| Crystal | Space group | System | experiment | Method | Remark | Result |
|---|---|---|---|---|---|---|
| VMgLiO<sub>4</sub> | No. 63 | - | - | r²SCAN | of the electrons alone, at long wavelengths | refractive index 1.84; birefringence Δn 0.0208 |
| Cd12Ge17B8O58 | P-4 | - | - | LAK | - | enthalpy of formation -1.9 eV/atom |
| La3Te4 | I-43d | - | volume = 31.88 Å³/atom (diffraction) | HSE | - | volume 32 A^3/atom |
| fct PtFe | - | - | net moment = 1.7 μB/atom | revPBE+D3 | in its own antiferromagnetic order | total magnetic moment per atom 0.0 μB/atom |
| rocksalt CaSe | No. 225 | - | - | vdW-DF-cx | - | volume 25 A^3/atom |
| monazite-(Nd) (NdPO<sub>4</sub>) | - | - | - | revPBE+D3 | - | high-frequency dielectric constant ε<sub>∞</sub> 3.51 |
| palmierite-type V<sub>2</sub>Ba<sub>3</sub>O<sub>8</sub> | - | - | volume = 15.88 Å³/atom (diffraction) | GGA-PBE | - | volume 16 A^3/atom |
| FeLa<sub>4</sub>Sb<sub>2</sub>S<sub>10</sub> | No. 57 | - | volume = 22.43 Å³/atom (293 K, diffraction) | HSE06+D3 | - | volume 21 A^3/atom |
| TaFe2 | P63/mmc | - | - | optB88-vdW | - | m<sub>spin</sub>(Ta) 0.09 μB; m<sub>spin</sub>(Fe) 1.14 μB |
| C40 NbSi<sub>2</sub> | No. 180 | - | formation enthalpy = -138 kJ/mol (298 K) | LDA | - | enthalpy of formation -0.6 eV/atom |
| NaInO2 | R-3m | on the r2SCAN structure | band gap = 3.9 eV (powder) | G0W0 from PBE | - | theoretical smallest direct band-gap energy E<sub>g</sub>,dir 3.94 eV |
| CaZn2N2 | P-3m1 | - | - | BEEF-vdW | - | volume 13 A^3/atom |
| half-Heusler TiCoSb | F-43m | - | - | MS2 | - | volume 17 A^3/atom |
| ThCr2Si2-type Pd<sub>2</sub>BaAs<sub>2</sub> | No. 139 | - | a = 4.486, c = 10.315 Å (high-temperature form, ThCr2Si2 type) | BEEF-vdW | - | a 4.583 Å; unit cell dimension c 10.527 Å |
| MnYO<sub>3</sub> | No. 185 | - | - | revPBE+D3 | - | enthalpy of formation -2.6 eV/atom |
| InCl3 | C2/m | - | - | GGA-PBEsol | - | volume 29 A^3/atom |
| 9R-RuBaO<sub>3</sub> | - | - | - | PBE+D3 | - | m<sub>spin</sub>(Ru) 0.54 μB |
| ZnMn2O4 | I41/amd | - | - | r²SCAN | - | m<sub>spin</sub>(Mn) 3.23 μB |
| Th<sub>3</sub>Si<sub>2</sub> | No. 127 | - | volume = 25.50 Å³/atom (diffraction) | GGA-PBE | - | volume 26 A^3/atom |
| KI | Fm-3m | - | static permittivity = 5.1 (table mostly at 300 K) | r²SCAN+rVV10 | - | static dielectric constant κ 5 |
| hexagonal close-packed Tc | - | - | a = 2.741, c = 4.397 Å (hcp) | B3LYP | - | a 2.763 Å; unit cell dimension c 4.384 Å |
| α-Ta<sub>5</sub>Si<sub>3</sub> | No. 140 | - | a = 6.516 Å (T2, tetragonal) | LDA | - | a 6.464 Å; unit cell dimension c 11.725 Å |
| rocksalt SmTe | No. 225 | 4f electrons treated as valence | - | LDA | - | m<sub>spin</sub>(Sm) 5.71 μB |
| perovskite CrSmO<sub>3</sub> | - | - | a = 3.812 Å (perovskite, cubic or pseudocubic perovskite cell, on the paper's own axes) | B3LYP | - | a 5.588 Å; lattice parameter b 7.701 Å; unit cell dimension c 5.388 Å |